a RbLiF$_2$(001) slab (C2/c, #15) (7.7 Å film) was studied in DFT (PBE), where its ionization energy equals 6.04 eV. An isolated sheet of TaTi$_2$Se$_6$ (C2/m, #12) (1 layer) was studied in r²SCAN+SOC, where its work function equals 5.12 eV. CdV$_2$O$_6$ (cadmium metavanadate) (C2/m, #12) was studied in HSE06 hybrid DFT, where its calculated smallest valence-to-conduction band gap at the same k-point equals 4.111 eV. Measurements on ZnS (phase not stated) find an electron affinity of 3.9 eV (300 K). a wurtzite zinc sulfide(11-20) slab (3.8 Å film) was studied in DFT (PBE), where its CBM depth below vacuum equals 3.23 eV. an In$_3$Ga$_2$As$_5$(11-20) slab (Cm, #8) (4.2 Å film) was studied in WC, where its CBM depth below vacuum equals 3.53 eV. Within WC, SnGe$_2$Si$_5$ (Amm2, #38) (remark: doubtful: it includes the strain energy of another functional's geometry) is found to have a mixing enthalpy with respect to Amm2 Ge$_3$Si$_5$ and Amm2 Sn$_3$Si$_5$ of 12.27 meV per atom. An isolated sheet of GeTe (germanium telluride) (Ibam, #72) (2 layers) was studied in HSE06 hybrid DFT (remark: doubtful: the step to a band edge, which was taken from another method's bands, may not hold here), where its calculated smallest valence-to-conduction band gap at the same k-point equals 0.708 eV. In experiments on AlSb (F-43m), the band gap is 1.63 eV (300 K, bulk). AlSb (F-43m) was studied in RPBE, where its calculated electronic band gap equals 1.35 eV. Measurements on Sc2Si2O7 (C2/m) find a volume of 11.47 Å³/atom (diffraction). Within DFT (PBE), thortveitite (scandium disilicate) (C2/m, #12) is found to have an average volume per atom of 11.8 Å^3/atom. an Al$_3$PAs$_2$(100) slab (I-4m2, #119) (10.0 Å film) was studied in r2SCAN meta-GGA, where its surface energy per unit area equals 0.92 J m⁻². Within r2SCAN meta-GGA, the point defect Cd$_{Na}$ in NaLuS$_2$ (sodium lutetium sulfide) (R-3m, #166) (1 in 7) (remark: doubtful) is found to have a c of 19.92 Å. Ge3Sn3N8 (Pm) was studied in PBEsol+D3, where its average volume per atom equals 14.4 Å^3/atom. The (100) surface of TiGeSi (C2/c) (4.2 Å film) was studied in DFT (PBEsol), where its mean density of states in a window of roughly ±0.2 eV centred on E$_F$ equals 0.666 states/eV per atom. Within PET-OMAD-S (machine-learned potential), the point defect Se$_{P}$ in Al$_4$PAs$_2$Sb (P-42m, #111) (1 in 4) is found to have a substitutional energy of -0.28 eV. Within r2SCAN meta-GGA, the point defect Ti$_{In}$ (site 3 of 3) in In$_3$GaP$_4$ (P1, #1) (1 in 12) is found to have a substitutional energy of -0.18 eV. a PtCu$_3$(100) slab (P2/m, #10) (4.2 Å film) was studied in r2SCAN meta-GGA (remark: doubtful: it includes the strain energy of another functional's geometry), where its surface energy per unit area equals 2.02 J m⁻².